{"compound": "PbGe(11-20)", "space_group": "P3m1", "system": "7.8-Å-thick slab", "method": "AM05", "vacuum work function [eV]": 3.8}
{"compound": "α-TiCl3", "system": "two-dimensional crystal, 2-layer slab", "method": "optB86b-vdW", "vacuum work function [eV]": 5.4}
{"compound": "rock-salt TiN(001)", "system": "6.3-Å-thick slab", "method": "PBEsol", "vacuum work function [eV]": 3.0, "expt.": "TiN (Fm-3m): work function 4.7 eV"}
{"compound": "ZrNbCN", "space_group": "P3m1", "system": "(11-20) surface, 9.4 Å film", "method": "PBEsol", "vacuum work function [eV]": 3.6}
{"compound": "LaSi", "space_group": "Cmcm", "system": "(100) surface, 11.5 Å film", "method": "PBE", "vacuum work function [eV]": 3.4}
{"compound": "LaCoSi(100)", "space_group": "P4/nmm", "system": "8.0-Å-thick slab", "method": "PBEsol", "vacuum work function [eV]": 3.1, "expt.": "LaCoSi (P4/nmm): work function 2.7 eV"}
{"compound": "ScAg", "system": "(110) surface slab, ca. 10 Å thick, outermost scandium exchanged for lithium", "method": "r²SCAN+rVV10", "vacuum work function [eV]": 3.4}
{"compound": "RuNiAl2(110)", "space_group": "P4/mmm", "system": "8.4-Å-thick slab", "method": "r²SCAN", "vacuum work function [eV]": 4.8}